HSE06@PBE run on ordered Zn0.25Cd0.75S (Cm) finished: computed energy band gap = 2.29 eV
PBE+rVV10L run on ZrNiSi2 (Pmn21), +0.8% biaxial strain in the (001) plane finished: mean density of states in a window of roughly ±0.2 eV centred on E_F = 0.288 states/eV per atom
DFT (LDA) run on LiAlPtSn (F-43m) (remark: without LO-TO splitting) finished: highest-frequency Γ mode without LO–TO splitting = 348 cm⁻¹
PET-OMAD-S (machine-learned potential) run on TaWNbP3 (Cm) finished: K_0 = 204 GPa
DFT (PBE) run on MoCl3, 2D form, +2.4% biaxial strain in its plane finished: magnetization M = 0.00 μB/atom
vdW-DF-cx run on ordered Ge2.5Si0.5N4 (I-4) (remark: doubtful) finished: hole conductivity effective mass (directional harmonic mean) = 1.492 m₀
DFT (PBEsol) run on GeZrO4 (Cmmm), -1% uniaxial strain along [010] finished: average volume per atom = 11.0 Å³ per atom [experimental value: unstrained GeZrO4 (I41/a): volume = 10.41 Å³/atom (diffraction)]
DFT (r2SCAN) run on AgCuPdSn (R3m), at 3 GPa finished: change in cell volume = -2.304 %